Calculated properties

According to DFT-PBEsol, InGaAs2 (space group P3m1) (+0.8% biaxial strain in the (10-10) plane) has a cell volume per atom of 25.7 Å³/atom.
At the r²SCAN+rVV10 level, C4H16Cl4FeN2 (space group P21/c, #14) (at 0.5 GPa) shows a cell volume per atom of 10.6 Å³/atom. In experiments on C4H16Cl4FeN2 (P21/c) at ambient pressure, the volume is 11.92 Å³/atom (173 K, diffraction).
At the DFT-r2SCAN level, BiAu4In2Sb (space group Amm2, #38) (uniaxial strain ε = +1.6% along [010]) shows a cell volume per atom of 22.5 Å³/atom.
According to DFT-PBEsol, NiFe7 (space group I4/mmm, #139) has a cell volume per atom of 11.0 Å³/atom.
At the MACE-MPA-0 (machine-learned potential) level, CoFe3Hf4 (space group P4/mmm, #123) shows a cell volume per atom of 15.4 Å³/atom.
At the LAK level, Pt2NiAl3 (space group Ibam) shows a cell volume per atom of 16.8 Å³/atom.
At the DFT-r2SCAN level, zinc-blende MgSe (+3% equibiaxial strain in (001)) shows a cell volume per atom of 26.6 Å³/atom.
According to DFT-PBEsol, Fe8Ag (space group I4/mmm) (-1.2% biaxial strain in the (001) plane) has a cell volume per atom of 11.7 Å³/atom.